Simulation summary

| Compound | Symmetry | Method | Remark | Result | experiment |
|---|---|---|---|---|---|
| CuGaHfTiO6 | R3, No. 146 | SevenNet-l3i5 (machine-learned potential) | - | elastic constant C44 19.84 GPa; Poisson's ratio (Hill average) 0.390; longitudinal speed of sound in a polycrystal 5.316 km/s; transverse speed of sound in a polycrystal 2.260 km/s; elastic Debye temperature 342.0 K | - |
| MgCd5S3Se3 | P3m1, No. 156 | SevenNet-0 (machine-learned potential) | - | elastic constant C44 13.09 GPa | - |
| hexagonal-diamond Ge | - | PBEsol | - | elastic constant C44 37.50 GPa; Poisson's ratio (Hill average) 0.217; Vickers hardness (empirical estimate) 6.931 GPa; longitudinal speed of sound in a polycrystal 4.900 km/s; transverse speed of sound in a polycrystal 2.947 km/s; elastic Debye temperature 342.1 K | Ge (Fd-3m): Poisson's ratio 0.278 (close to -s12/s11, cube-axis value), longitudinal speed of sound 5.41 km/s; Ge (cubic, Fd-3m): transverse speed of sound 3.2 km/s; Ge (diamond, Fd-3m): Vickers hardness 780 kgf/mm²; Ge (phase not stated): Debye temperature 367 K (100 K, calorimetric) |
| Mg2SnGeO6 | R3, No. 146 | rigid-ion Morse (force field) | - | elastic constant C44 57.78 GPa; Poisson's ratio (Hill average) 0.294; longitudinal speed of sound in a polycrystal 7.188 km/s; transverse speed of sound in a polycrystal 3.885 km/s; elastic Debye temperature 586.5 K | - |
| CdZn5S4Se2 | P3m1 | Stillinger-Weber (force field) | - | elastic constant C44 30.86 GPa; Poisson's ratio (Hill average) 0.317; longitudinal speed of sound in a polycrystal 5.198 km/s; transverse speed of sound in a polycrystal 2.693 km/s; elastic Debye temperature 322.2 K | - |
| LaSmCuO4 | I4mm, No. 107 | MACE-MPA-0 (machine-learned potential) | - | elastic constant C44 36.08 GPa; Poisson's ratio (Hill average) 0.312; longitudinal speed of sound in a polycrystal 5.388 km/s; transverse speed of sound in a polycrystal 2.816 km/s; elastic Debye temperature 389.2 K | - |
| Hg2Cd5S6Te | R3m | Stillinger-Weber (force field) | - | elastic constant C44 28.73 GPa; Poisson's ratio (Hill average) 0.279; longitudinal speed of sound in a polycrystal 4.209 km/s; transverse speed of sound in a polycrystal 2.329 km/s; elastic Debye temperature 260.6 K | - |
| CoCu | R-3m, No. 166 | EAM (force field) | - | elastic constant C44 51.50 GPa; Poisson's ratio (Hill average) 0.310; longitudinal speed of sound in a polycrystal 4.995 km/s; transverse speed of sound in a polycrystal 2.621 km/s; elastic Debye temperature 387.3 K | - |
| Mg2SSe | P3m1, No. 156 | PET-OMat-S (machine-learned potential) | - | elastic constant C44 15.09 GPa; Poisson's ratio (Hill average) 0.351; longitudinal speed of sound in a polycrystal 5.172 km/s; transverse speed of sound in a polycrystal 2.480 km/s; elastic Debye temperature 284.0 K | - |
| wurtzite GaN | P63mc, No. 186 | PET-MAD-S 1.6+D3(BJ) (machine-learned potential) | - | elastic constant C44 94.13 GPa; Poisson's ratio (Hill average) 0.260; Vickers hardness (empirical estimate) 16.69 GPa; longitudinal speed of sound in a polycrystal 7.427 km/s; transverse speed of sound in a polycrystal 4.232 km/s; elastic Debye temperature 624.7 K | C44 101 GPa (wurtzite), Poisson's ratio 0.23 (wurtzite), Vickers hardness 12 GPa (295 K), longitudinal speed of sound 8 km/s (wurtzite), transverse speed of sound 4.44 km/s (from the single-crystal elastic constants), Debye temperature 600 K (wurtzite) |
| Ba2MnMoSe6 | I4/m, No. 87 | PET-OMat-S (machine-learned potential) | not the ground state | elastic constant C44 7.53 GPa; Poisson's ratio (Hill average) 0.332; longitudinal speed of sound in a polycrystal 3.425 km/s; transverse speed of sound in a polycrystal 1.717 km/s; elastic Debye temperature 192.5 K | - |
| Ta3C2Si | P63/mmc, No. 194 | PET-OMAD-S (machine-learned potential) | - | elastic constant C44 189.7 GPa; Poisson's ratio (Hill average) 0.300; longitudinal speed of sound in a polycrystal 5.411 km/s; transverse speed of sound in a polycrystal 2.889 km/s; elastic Debye temperature 412.7 K | - |